Fe₅B₂ [Cmmm] by DFT (r2SCAN) -> B0 208 GPa
ZrK₂Ge₂O₇ [C2/c] by DFT (r2SCAN) -> mean atomic volume 14.5 Å^3/atom; vs experiment: volume 14.42 Å³/atom (diffraction)
AlNiY [P6̄2m], double counting: fixed, bands: pbesol, kelvin: 600 by PBEsol+DMFT at 600 K with a fixed double counting, paramagnetic -> theoretical paramagnetic-phase band gap from dynamical mean-field theory 0.0 eV, DMFT mass renormalization 1.10, DMFT-calculated electronic heat capacity coefficient per f.u. 6.5 mJ/(mol K²), largest long-time local moment (z component, paramagnetic DMFT) 0.00 μ_B, maximum DMFT instantaneous local moment √⟨m_z²⟩ 1.00 μ_B
Fe3Co4Si [I4/mmm], (100) surface by DFT (r2SCAN) -> surface formation energy 2.48 J/m2